Calculated properties

1. ordered Li₃P₀.₅As₀.₅ [P6̄m2], +4.5% (101̄0) biaxial strain, out-of-plane dimension fixed: HSE06@PBE calculated band-gap energy 1.29 eV
2. NbS₂, two-dimensional structure, under an in-plane biaxial strain of +3%: PBEsol softest optical mode frequency at q = 0 (negative if unstable) 199.6 cm^-1
3. Hf₃Nb₅N₈ [Fmm2]: LDA (remark: doubtful: the average over energy may be far from the value at the Fermi level itself, and can even change the other way) average DOS within approximately ±0.4 eV of the Fermi level 0.333 states/eV per atom
4. L10 AuCu [P4/mmm], -1% biaxial strain in the (001) plane: EAM (force field) softest optical mode frequency at q = 0 (negative if unstable) 144.7 cm^-1
5. cubic KNbO₃: GW (G0W0@PBEsol) calculated band-gap energy 2.59 eV
6. Ga5AlP4As2 [Cm], -1.5% biaxial strain in the (100) plane: PBEsol longest As bond length in the first coordination shell 2.429 Å, relative change in the (100) interplanar spacing 1.364 %
7. Hf₂SnO₆ [P3̄m1]: r2SCAN atomic volume 10.7 Å^3/atom
8. Ta₃CN₂ [Imm2], ε_biax = +1% in the (001) plane: MACE-MPA-0 (machine-learned potential) elastic strain energy 2.740 meV atom⁻¹, mean in-plane normal stress in the tension-positive convention 3.825 GPa
9. chalcopyrite LiInTe2 [I-42d], +3% biaxial strain in the (001) plane: PBE elastic strain energy 4.305 meV atom⁻¹, mean in-plane normal stress in the tension-positive convention 0.717 GPa
10. Tl₂OsCl₃Br₃ [Fmm2], ε_biax = +1.2% in the (001) plane: PBEsol longest Os bond length in the first coordination shell 2.468 Å, relative change in the (001) interplanar spacing -1.384 %
11. Ni₃Al₄ [R3̄m], [0001]–[11̄00] shear strain: +4.5%: MEAM (force field) elastic strain energy 5.351 meV atom⁻¹, shearing stress (τ) 2.750 GPa
12. LaLuTa2O8 [P2]: PBE calculated band-gap energy 4.02 eV
13. LaCuOTe [P4/nmm]: PBE softest optical mode frequency at q = 0 (negative if unstable) 23.25 cm^-1
14. LiScS₂ [R3̄m], ε_biax = -3% in the (0001) plane: r2SCAN calculated Eg^dir 2.736 eV
15. YH₂F [P4/mmm]: r2SCAN conduction-band effective mass 0.75 m₀
16. CdZnW2O8 [P2], +2.4% uniaxial strain along [100], other dimensions held: PET-MAD-S 1.6 (machine-learned potential) elastic strain energy 4.186 meV atom⁻¹, σ (uniaxial, tension positive) 4.700 GPa
17. SrHfCO [P3m1]: SCAN hole effective mass (harmonic mean over directions) 1.449 m₀
18. Sr2CaTi2O7 [I4mm]: PBE+U hole effective mass (harmonic mean over directions) 1.348 m₀
19. fluorite-type CoSi₂, ε_biax = -1.5% in the (111) plane: PET-OMAD-S (machine-learned potential) atomic volume 12.3 Å^3/atom [measured: unstrained CoSi2 (Fm-3m): volume 12.87 Å³/atom (diffraction)]
20. AgAlS₂ [P3m1]: PBEsol total (electronic + ionic) dielectric constant 19.6
21. TiSi₃O₈ [C2/m]: HSE06 calculated Eg^dir 3.505 eV
22. Al₅InAsSb₅ [Cm]: PBE E_f -0.19 eV atom⁻¹
23. InF3 [R-3c], at 5 GPa: GLLB-SC calculated Eg^dir 7.944 eV [measured: InF3 (R-3c) at ambient pressure: band gap 8.2 eV]
24. ordered WHfSe₀.₅S₀.₅Te₃ [Pm]: MACE-MPA-0 (machine-learned potential) (remark: doubtful: it includes the strain energy of another functional's geometry) E_f -0.49 eV atom⁻¹